Computed values

[hybrid DFT (HSE06)] C1 Hf2 N4 (P-3m1, #164): calculated E_g = 3.53 eV
[r²SCAN+rVV10] CsI7 (Cmcm), (131) surface: valence band maximum below the vacuum level = 6.04 eV
[BEEF-vdW, on RPBE's structures] Cu10Sn3 (P63/m), (10-10) surface: ΔE_ads of H* (DFT, BEEF-vdW) = -0.20 eV
[RPBE] CoPt3 (Pm-3m), (111) surface: RPBE adsorption energy of H = -0.28 eV
[DFT (r2SCAN)] Tb-Zn-In compound Tb5Zn4In (P4/mmm, #123), (001) surface plane: surface energy = 1.29 J/m²
[DFT (r2SCAN)] As1 Nb5 Si2(310) slab (I4/mcm, #140): surface energy = 2.27 J/m²
[DFT (r2SCAN)] Ba8 C8 F16 O24 Tc1 Zn7 (P-6, #174): average volume per atom = 12.7 A^3/atom
[DFT (r2SCAN)] Pd-Ag-Sn compound Pd15AgSn4 (P4/mmm, #123): average volume per atom = 15.9 A^3/atom
[DFT (r2SCAN)] Ca-Pd compound Ca3Pd2 (R-3, #148): ΔE_f = -0.62 eV/atom
[RPBE against the same mixture relaxed again] Sn5Se4 (tin selenide) (P2_1/c, #14), compare: mixture: RPBE energy relative to the mixture of competing phases = 75 meV/atom
[a search for surface states (r²SCAN+rVV10)] HgCd2S3 (mercury cadmium sulfide) (Cc, #9) (remark: may differ on a face or cut of like energy): calculated extent of unoccupied surface states into the band gap = 0.00 eV, calculated extent of occupied surface states into the band gap = 0.07 eV, calculated portion of the bandgap spanned by surface states = 0.07 eV
[hybrid DFT (HSE06)] TbMoB4 (terbium molybdenum boride) (Pbam, #55): mass per unit volume = 7.85 g/cm³, energy relative to competing phases = -51 meV/atom
[DFT (r2SCAN)] Y2AlGe3 (yttrium aluminum germanide) (Pnma, #62), (211) surface plane: surface energy = 0.90 J/m²
[r²SCAN+rVV10] Hf3ZrC2 (hafnium zirconium carbide) (R-3m, #166): average volume per atom = 16.6 A^3/atom
[DFT (r2SCAN)] Ga2Si2O7 (C2/c) (remark: without LO-TO splitting): highest-frequency Γ mode without LO–TO splitting = 1121 cm⁻¹
[r²SCANh] Ga3AlN4 (gallium aluminum nitride) (Cm, #8): calculated smallest direct band-gap energy E_g,dir = 3.68 eV, calculated SOC-corrected band gap = 3.68 eV, mass per unit volume = 5.49 g/cm³, energy relative to competing phases = 4 meV/atom [experiment: Al0.25Ga0.75N (alloy): optical gap = 4.2 eV (film, nanostructure, 10 K, approximate absorption edge, waveguide layer in GaN quantum dot heterostructure, photoluminescence excitation); Ga3AlN4 (alloy, P63mc): band gap = 3.95 eV (film, 106 nm, 300 K, spectroscopic ellipsometry)]
[r²SCAN+rVV10] Cu3AuAl4Te8 (copper gold aluminum telluride) (P1, #1): ΔE_f = -0.37 eV/atom
[DFT (r2SCAN)] FeGa35N36 (P3m1): maximum local magnetic moment = 3.61 μ_B, μ_0M_s = 0.00 T, energy by which FM order is favored over the best competing order = -4 meV per magnetic atom
[r²SCAN+rVV10] SrBiO3 (strontium bismuth oxide) (P2_1/c, #14), (010) surface plane (remark: about 0.8 eV less on a face of like energy): semi-local DFT electron affinity (EA) = 4.19 eV, ionization energy (IE) calculated with a semilocal XC functional = 4.91 eV
[r²SCAN+rVV10] SrSbO2Cl (Cmcm): compression modulus = 59 GPa
[r²SCAN+rVV10] ZrWO4 (zirconium tungsten oxide) (I4_1/amd, #141): maximum local magnetic moment = 1.06 μ_B, μ_0M_s = 0.00 T, energy by which FM order is favored over the best competing order = -4 meV per magnetic atom
[DFT (r2SCAN)] CaLu2O4 (calcium lutetium oxide) (Pnma, #62), neutral O monovacancy: ΔM_tot per vacancy = 0.00 μ_B
[DFT (r2SCAN)] In1 S3 Si1 (P-31m, #162): mass per unit volume = 3.45 g/cm³, energy relative to competing phases = 14 meV/atom, cohesive energy (E_coh) = 3.91 eV/atom
[HSE06 with spin-orbit coupling where it matters, at 300 K] Dy2ScNbO7 (dysprosium scandium niobium oxide) (Imma, #74) (remark: without spin-orbit coupling): density of states effective mass for electrons m_de with the HSE06 hybrid functional = 0.96 mₑ